{"compound": "GaS", "system": "isolated sheet, +6% in-plane uniaxial strain perpendicular to the shortest lattice vector, other dimensions fixed", "method": "DFT (PBE)", "lowest optical-branch frequency at the BZ center (negative for an imaginary mode) [cm⁻¹]": 66.12}
{"compound": "GaHf2Rh", "space_group": "Pmmm, orthorhombic", "method": "r2SCAN meta-GGA", "calculated band gap [eV]": 0.00}
{"compound": "hexagonal close-packed Rh", "method": "DFT-LDA", "mean atomic volume [Å³ per atom]": 13.4, "observed": "Rh (Fm-3m): volume = 13.75 Å³/atom (diffraction)"}
{"compound": "In3P2Sb", "space_group": "F222", "method": "PBEsol0", "calculated band gap [eV]": 1.01}
{"compound": "2H-S2Sn", "space_group": "P-3m1, trigonal", "system": "biaxially strained by +2.4% in the (0001) plane, cell otherwise fixed", "method": "PBE+D3(BJ)", "avg. NN distance r_NN [Å]": 2.609, "shortest S–neighbor distance in the first coordination shell [Å]": 2.609, "longest S bond length in the first coordination shell [Å]": 2.609}
{"compound": "O4SiSn", "space_group": "Pnc2, orthorhombic", "method": "r2SCAN meta-GGA", "formation energy [eV atom⁻¹]": -2.27}
{"compound": "Cl6Cs2HfW", "space_group": "P-3m1, trigonal", "method": "PET-MAD-S 1.6 (machine-learned potential)", "formation energy [eV atom⁻¹]": -1.52}
{"compound": "CoMn3Si4", "space_group": "R3, rhombohedral", "system": "[0001] axis strained uniaxially by -1%", "method": "DFT (PBE)", "a [Å]": 6.375, "cell length c [Å]": 7.676, "D_calc [g/cm3]": 6.197, "avg. NN distance r_NN [Å]": 2.279, "shortest Co–neighbor distance in the first coordination shell [Å]": 2.250, "longest Co bond length in the first coordination shell [Å]": 2.768}
{"compound": "Fe", "space_group": "Im-3m", "method": "DFT-LDA", "a [Å]": 2.750, "D_calc [g/cm3]": 8.917, "avg. NN distance r_NN [Å]": 2.382, "observed": "a = 2.866 Å (bcc), density = 7.87 g/cm³ (α)"}
{"compound": "Pb2SSe", "system": "isolated sheet", "method": "HSE06@PBE", "remark": "doubtful: the k-points may have missed a band edge, or a crossing of bands", "electron affinity χ [eV]": 3.29}
{"compound": "BeH2", "space_group": "P3121, trigonal", "method": "SevenNet-l3i5 (machine-learned potential)", "lowest optical-branch frequency at the BZ center (negative for an imaginary mode) [cm⁻¹]": 253.7}
{"compound": "cubic Laves phase SrPd2", "space_group": "Fd-3m", "method": "r2SCAN meta-GGA", "D_calc [g/cm3]": 8.193, "avg. NN distance r_NN [Å]": 2.942, "a [Å]": 7.869, "mean distance d_avg of the 16 nearest atoms from the Sr site [Å]": 3.298, "observed": "density = 8.474 g/cm³ (Cu2Mg type (C15)), a = 7.8 Å (Cu2Mg type (C15), X-ray diffraction)"}
{"compound": "HLaO2", "space_group": "P21/m, monoclinic", "system": "biaxially strained by -4.5% in the (001) plane, cell otherwise fixed", "method": "r2SCAN meta-GGA", "avg. NN distance r_NN [Å]": 1.647, "shortest H–neighbor distance in the first coordination shell [Å]": 0.965, "longest H bond length in the first coordination shell [Å]": 0.965}
{"compound": "C15 ScAl2", "space_group": "Fd-3m", "system": "at 6 GPa", "method": "DFT (PBE)", "mean atomic volume [Å³ per atom]": 17.1}
{"compound": "Ag3O12V4Y", "space_group": "C2/m, monoclinic", "method": "r2SCAN meta-GGA", "maximum atom-resolved spin moment [μB]": 0.790}
{"compound": "NiPtRu2", "space_group": "P3m1, trigonal", "method": "r2SCAN meta-GGA", "mean atomic volume [Å³ per atom]": 13.4}
{"compound": "CIn2S", "space_group": "R3m, rhombohedral", "method": "DFT (PBEsol)", "a [Å]": 3.795, "cell length c [Å]": 19.82, "D_calc [g/cm3]": 5.515, "avg. NN distance r_NN [Å]": 2.269, "shortest C–neighbor distance in the first coordination shell [Å]": 2.151, "longest C bond length in the first coordination shell [Å]": 2.230}
{"compound": "PbSiGe2", "space_group": "P-4m2", "system": "+0.5% uniaxial strain along [110]", "method": "DFT (PBEsol)", "remark": "doubtful", "near-Fermi-level density of states (DOS, window half-width ≈ 0.2 eV) [states/eV per atom]": 0.099}
{"compound": "Al3InN4", "space_group": "Pmn21, orthorhombic", "method": "DFT (PBE)", "calculated band gap [eV]": 2.05}
{"compound": "MoS4W", "space_group": "P-6m2, hexagonal", "system": "-1.5% (0001) biaxial strain", "method": "PET-OMat-S+D3(BJ) (machine-learned potential)", "mean atomic volume [Å³ per atom]": 17.1}
{"compound": "MgZn3O4", "space_group": "Pmm2", "system": "-2% biaxial strain in the (001) plane", "method": "rigid-ion Morse (force field)", "lowest optical-branch frequency at the BZ center (negative for an imaginary mode) [cm⁻¹]": 84.48}
{"compound": "Co2SiO4", "space_group": "Fd-3m", "system": "+1.6% biaxial strain in the (110) plane", "method": "DFT (PBEsol)", "mean atomic volume [Å³ per atom]": 9.5, "observed": "unstrained Co2SiO4 (Pnma): volume = 10.54 Å³/atom (diffraction)"}
{"compound": "scheelite-type KTcO4", "space_group": "I41/a", "system": "at 6 GPa", "method": "r2SCAN meta-GGA", "mean atomic volume [Å³ per atom]": 14.5, "observed": "KTcO4 (I41/a) at ambient pressure: volume = 16.99 Å³/atom (diffraction)"}
{"compound": "BN2Sc", "space_group": "R3m, rhombohedral", "method": "DFT (PBEsol)", "mean atomic volume [Å³ per atom]": 9.8}